Q: What does r2SCAN+D3(BJ) give for C6H14Cl2N2O2Zn in P-1 (at 6 GPa)?
A: The volume is 8 Å³/atom.
When C6H14Cl2N2O2Zn (P-1) at ambient pressure is measured, the volume is 11.14 Å³/atom (150 K, diffraction).

Q: What does PET-OMAD-S (machine-learned potential) give for germanium disulfide in P21/c?
A: The volume is 24 Å³/atom.
Measurements on GeS2 (I-42d) find a volume of 22.88 Å³/atom (diffraction).

Task: estimate the PET-OMat-S (machine-learned potential) result for A15 Cr3Ir (+3% biaxial strain in the (001) plane).
Answer: volume 13 Å³/atom
Experimentally, unstrained Cr3Ir (Pm-3n) has a volume of 12.85 Å³/atom (diffraction).

Q: What does PBEsol give for Ti2CoAl2 in R3m?
A: The volume is 15 Å³/atom.

Q: What does PET-MAD-S 1.6 (machine-learned potential) give for ZrTiSi2 in Pmm2 (at 9 GPa)?
A: The volume is 15 Å³/atom.

Q: What does r²SCAN give for Ag4WO5 in I4/m?
A: The volume is 14 Å³/atom.

Q: What does MACE-MPA-0 (machine-learned potential) give for HfTaCoSi2 in I-4m2?
A: The volume is 15 Å³/atom.

Task: estimate the OFR2 result for Ag3CuBr8 in R-3m.
Answer: volume 25 Å³/atom

Q: What does HISS give for Nb2NiSb in P21/m?
A: The volume is 17 Å³/atom.

Q: What does PET-OMat-S (machine-learned potential) give for Sc3GeN in Pm-3m?
A: The volume is 17 Å³/atom.

Task: estimate the mBEEF result for CuTeBiSe in R3m.
Answer: volume 31 Å³/atom

Q: What does BEEF-vdW give for Ti2CoMg in F-43m (remark: doubtful)?
A: The volume is 16 Å³/atom.

Task: estimate the HSE06+D3 result for thiourea (CH4N2S) in Pnma (at 2 GPa).
Answer: volume 9 Å³/atom
Measurements on CH4N2S (Pnma) at ambient pressure find a volume of 11.27 Å³/atom (diffraction).

Q: What does SevenNet-0 (machine-learned potential) give for Ca2ZrO2Se2 in I4/mmm?
A: The volume is 20 Å³/atom.

Q: What does SevenNet-0 (machine-learned potential) give for β-FeB in Pnma?
A: The volume is 8 Å³/atom.
In the lab, it shows a volume of 8.23 Å³/atom (300 K, diffraction).

Q: What does HSE06 give for TiPt6Sn in P4/mmm?
A: The volume is 16 Å³/atom.

Q: What does PBEsol give for φ-AgIn2 in I4/mcm?
A: The volume is 22 Å³/atom.
When AgIn2 (I4/mcm) is measured, the volume is 22.17 Å³/atom (diffraction).

Task: estimate the PET-OMat-S (machine-learned potential) result for stannite Cu2HgSnTe4.
Answer: volume 31 Å³/atom

Q: What does HSE06 give for Hf2V3Rh in R-3m (+1% biaxial strain in the (0001) plane)?
A: The volume is 16 Å³/atom.

Q: What does WC give for CsCl-type lead selenide?
A: The volume is 25 Å³/atom.
When PbSe (Fm-3m) is measured, the volume is 28.45 Å³/atom (120 K, diffraction).

Task: estimate the r2SCAN-L result for Hf3Pd2Al3 in P-62m.
Answer: volume 18 Å³/atom

Task: estimate the HSE06+D3(BJ) result for C7H13Cl2N in P212121 (at 2 GPa).
Answer: volume 8 Å³/atom
In experiments on C7H13Cl2N (P212121) at ambient pressure, the volume is 9.96 Å³/atom (293 K, diffraction).

Task: estimate the PET-OMat-S (machine-learned potential) result for Be3Hg2Zn3S8 in P3m1.
Answer: volume 19 Å³/atom

Task: estimate the PBEsol result for FeCu9Zn2 in P4/mmm.
Answer: volume 12 Å³/atom